Task: estimate the PBE result for Pd2B (Pnnm).
Answer: calculated bandgap 0.0 eV

Q: What does DD-r²SCANH with spin-orbit coupling give for BaO₂Zn (P3₁21, no. 152)?
A: The calculated bandgap is 5.0 eV.

Q: What does an optimally tuned hybrid give for CaLi₂O₂ (P3̄m1, no. 164)?
A: The calculated bandgap is 7.8 eV.

Task: estimate the HSE06+D3 result for Cl₂Ti (R3̄m, no. 166) (non-spin-polarized).
Answer: calculated bandgap 1.3 eV

Q: What does PBE give for P₂Pd₂Tb (I4/mmm, no. 139) (remark: 4f levels left out)?
A: The calculated bandgap is 0.0 eV.

Task: estimate the r2SCAN result for Ag₂BeCl₄ (R3̄, no. 148).
Answer: calculated bandgap 3.2 eV

Q: What does HSE06 give for CdGeO₃ ilmenite (R3̄, no. 148)?
A: The calculated bandgap is 3.4 eV.

Experiment gives Ca2N2Zn (I4/mmm) an optical gap of 1.6 eV (roughly, an indirect gap, at 300 K, by diffuse reflectance, on a polycrystal).
Task: estimate the r²SCAN+rVV10 result for Ca₂N₂Zn (I4/mmm, no. 139).
Answer: calculated bandgap 0.9 eV

Q: What does PBEsol give for CoB3S3 (Cmc21)?
A: The calculated bandgap is 1.4 eV.

Q: What does HSE06 give for HfNI (R-3m)?
A: The calculated bandgap is 1.8 eV.

Task: estimate the PBE result for CN₃Th₄ (Pm3̄m, no. 221).
Answer: calculated bandgap 0.0 eV

Q: What does GW (G0W0@r²SCAN) give for Cl₆SnZn (P312, no. 149) (start: r²SCAN)?
A: The calculated bandgap is 3.5 eV.